## Y₂Au₂In (Cmmm, orthorhombic)
r²SCAN results
theoretical density: 9.672 g/cm3
average nearest-neighbor distance: 2.898 Å
lattice constant a: 4.553 Å
lattice parameter b: 14.51 Å
lattice parameter c: 3.569 Å
mean distance between the indium site and the 2 closest atoms: 2.821 Å

## Ba₃BeN₂O (P4/mmm, tetragonal)
HISS+SOC results
mean atomic volume: 20.4 Å^3/atom

## MgLu₂HfO₆ (R3̄, rhombohedral)
r²SCAN results
enthalpy of formation: -3.62 eV atom⁻¹

## Ba2Al3GaSe8 (Pm)
GGA-PBEsol results
mean atomic volume: 28.0 Å^3/atom

## CoAuIn₄ (P4/mmm, tetragonal)
r²SCAN+rVV10 results
enthalpy of formation: -0.09 eV atom⁻¹

## RuRh₃Al₄ (P4/mmm, tetragonal), at the lattice parameters of RuCo₃Al₄
OFR2 results
DOS within ~0.2 eV of E_F: 0.186 states/eV per atom

## Ag2In2Se3S (Pm)
r²SCAN results
lattice constant a: 5.971 Å
lattice parameter b: 4.305 Å
lattice parameter c: 8.559 Å
theoretical density: 5.392 g/cm3
average nearest-neighbor distance: 2.511 Å
conventional unit cell angle β: 90.12 deg

## Rb2TeBr4 (I4/mmm), on the lattice of Rb2SeBr4
evGW0@PBEsol results
computed energy gap: 4.16 eV

## WNi2Pd2 (Cm)
rVV10 results
remark: doubtful: it includes the strain energy of another functional's geometry
WPd₄–WNi₄ mixing energy (I4/m endmembers as reference): 53.42 meV per atom

## In₂SSeTe (P2₁/m, monoclinic), at the lattice parameters of Sb₂SSeTe
r²SCAN+D3(BJ) results
remark: without LO-TO splitting
highest phonon wavenumber at q = 0 (without LO–TO splitting): 275 1/cm

## Pb₂MgSnSe₄ (P2/m, monoclinic), +1.5% [010] uniaxial strain
HSE06 results
computed lowest direct bandgap: 0.229 eV

## C15 LaRh₂ (Fd3̄m, cubic)
vdW-DF3-opt1 results
mean atomic volume: 18.5 Å^3/atom
experiment: volume 18.49 Å³/atom (diffraction)

## Ta₂V₃Ni (R3̄m, rhombohedral)
HSE06 results
lowest q = 0 optical phonon frequency ν_opt (minus sign if imaginary): 120.3 1/cm

## Mg₄Pd₃In (P4/mmm, tetragonal), at the lattice parameters of Mg₄Ag₃In
LDA results
DOS within ~0.2 eV of E_F: 0.385 states/eV per atom

## WMoRu3Ag3 (Amm2)
r²SCAN results
room-temperature resistivity: 65.7 μΩ·cm

## AgNCO (P2₁/m, monoclinic), biaxially strained by +2% in the (001) plane, cell otherwise fixed
GLLB-SC results
computed lowest direct bandgap: 5.084 eV

## Cs2HOCl (P21/m)
GGA-PBEsol results
mean atomic volume: 27.4 Å^3/atom

## TaZr₃C₂N₂ (Cmmm, orthorhombic)
PET-OMAD-S (machine-learned potential) results
K_0: 246 GPa

## GaAl₂PAs₂ (P3m1, trigonal), (0001) biaxial strain, ε = +1.2%
HSE06 results
mean atomic volume: 22.4 Å^3/atom

## Mg₂Cd₃S₃Te₂ (R3m, rhombohedral)
r²SCAN results
enthalpy of formation: -0.93 eV atom⁻¹

## ZrRu3Si2 (P6/mmm)
GGA-PBEsol results
mean atomic volume: 15.0 Å^3/atom

## SnGe (F4̄3m, cubic), external pressure of 2 GPa
PET-OMAD-S (machine-learned potential) results
mean atomic volume: 27.5 Å^3/atom

## RuCu (Pmma, orthorhombic)
SevenNet-l3i5 (machine-learned potential) results
remark: without LO-TO splitting
highest phonon wavenumber at q = 0 (without LO–TO splitting): 262 1/cm

## Sr₂PdGa₃ (P6̄m2, hexagonal)
HSE06 results
K_0: 45 GPa

## L12 PtNi₃, (110) biaxial strain, ε = -1%
PET-OMat-S (machine-learned potential) results
lowest q = 0 optical phonon frequency ν_opt (minus sign if imaginary): 152.1 1/cm

## BaMgAsBr (P4/nmm)
r²SCAN results
ε(0): 16.6

## beta-Ga₂O₃
GGA-PBEsol results
mean atomic volume: 10.6 Å^3/atom
experiment: volume 10.44 Å³/atom (273 K, diffraction)

## MgB₂GeN₄ (I4̄2m, tetragonal)
G0W0+BSE results
real part of the complex refractive index at 589 nm with excitonic effects: 2.277

## wurtzite BeS, (0001) biaxial strain, ε = -1%
PET-MAD-S 1.6 (machine-learned potential) results
isotropic average of the lattice thermal conductivity tensor at 300 K: 144.5 W/m-K
in-plane (⊥ c) lattice thermal conductivity at 300 K: 151.7 W/m-K
κ_L along the c axis at 300 K: 130.1 W/m-K
average lattice thermal conductivity of the isotopically pure crystal at 300 K: 155.8 W/m-K

## Zr2ZnAl (Cmmm)
GGA-PBEsol results
polycrystalline Poisson's ratio ν (Hill average): 0.310
v_L (polycrystal): 5.281 km s⁻¹
transverse sound velocity v_t of the polycrystalline aggregate: 2.770 km s⁻¹
Debye temperature Θ_D from the average sound velocity: 350.2 K

## Ga₂PSb (P3m1, trigonal)
optB88-vdW results
computed energy gap: 0.00 eV

## Ti₂PtPdGa₂ (P6̄m2, hexagonal), external pressure of 12 GPa
GGA-PBEsol results
computed energy gap: 0.00 eV